[GGA-PBEsol] alpha-Zr [P63/mmc], (10-10) surface, 8.3 Å film: theoretical band gap = 0.00 eV [experiment: bulk Zr (P63/mmc): band gap = 0 eV (a metal, no gap)]
[HSE06@PBE] Te8Se [C2, #5], (100)-oriented surface, 11.1 Å film: ionization potential = 4.98 eV
[PBE+D3(BJ)] SiSe2 [Ibam, #72], point defect F_{i}⁰, 36-atom cell, Se-rich: formation energy = -1.71 eV
[rev-vdW-DF2] CdZnSe2 [P3m1], (11-20) surface, 6.2 Å film: electron affinity = 4.22 eV
[GGA-PBE] TaMoN2 [P3, #143], point defect V_{Ta}⁰ (6-fold site), 36-atom cell, from the pure elements (remark: doubtful: it includes the strain energy of another functional's geometry): formation energy = 0.87 eV
[r2SCAN+rVV10] SnSi4C5 [R3m], B substituting for C (site 5 of 5), 20% B: theoretical gap between filled and empty levels = 0.000 eV
[SevenNet-0 (machine-learned potential)] BaFe2OS2 [Pmmn, #59]: volume = 22.7 Å³ per atom
[r²SCAN] LiC6 [P6/mmm, #191]: density of states within about 0.2 eV of the Fermi level = 0.152 states/eV per atom
[GGA-PBEsol] NbVC [P3m1, #156], (11-20)-oriented surface, 6.0 Å film: density of states within about 0.2 eV of the Fermi level = 0.959 states/eV per atom
[WC] rock-salt CdO, (110)-oriented surface, 5.0 Å film: density of states within about 0.2 eV of the Fermi level = 0.298 states/eV per atom
[GGA-PBEsol] α-CsCl [Pm-3m], (110) surface, 14.4 Å film: surface energy = 0.17 J/m²
[SCAN] PbMgSe2 [R-3m, #166], (11-20)-oriented surface, 8.1 Å film: ionization potential = 5.34 eV
[GGA-PBEsol] ordered FeCo2In0.5Al0.5 [R-3m, #166]: lattice constant a = 4.061 Å, lattice constant c = 20.08 Å
[GGA-PBEsol] WN [P63mc, #186]: density of states within about 0.4 eV of the Fermi level = 0.648 states/eV per atom
[r2SCAN+D3(BJ)] CdCl2 [R-3m, #166], freestanding sheet, 4 layers: ionization potential = 8.34 eV
[PBE+D3(BJ)] rhombohedral BiI3 [R-3], sheet, 3 layers: electron affinity = 3.94 eV
[PET-OMat-S (machine-learned potential)] Mo6PtAl [Pm-3, #200], point defect Pt_{Al}⁰, 32-atom cell, from the pure elements: formation energy = 0.89 eV
[HSE] TiSnGe4Si2O16 [Pmm2, #25]: theoretical band gap = 3.50 eV
[rev-vdW-DF2] NbWS2Se2 [P-6m2], Br substituting for S, 1 in 8: substitution energy = 1.28 eV
[GFN1-xTB (tight binding)] Si2GeC [P-4m2, #115] (remark: doubtful: the cell and its end members may not have kept one structure): energy of mixing from SiC and SiGe in the F-43m structure = 196.1 meV/atom
[GGA-PBE] Li2NbBiO6 [R-3], (11-20) surface, 5.3 Å film: mean distance to the nearest neighbour = 1.953 Å, distance between the film's outermost nuclei = 4.759 Å, shortest distance between two atoms = 1.770 Å
[HSE] ordered Sc2Se1.5Te1.5 [P1, #1], point defect V_{Se}⁰ (site 1 of 2), 30-atom cell: net spin moment of the cell = 0.000 μB, largest spin moment on one atom = 0.286 μB
[revPBE] SrZn2AsSb [P3m1, #156]: density of states within about 0.4 eV of the Fermi level = 0.048 states/eV per atom
[GGA-PBEsol] Zn3GaBN4 [Cc]: density = 4.976 g/cm³, mean distance to the nearest neighbour = 1.754 Å, lattice constant a = 13.61 Å, lattice constant b = 6.174 Å, lattice constant c = 5.310 Å, β of the conventional cell = 95.67 °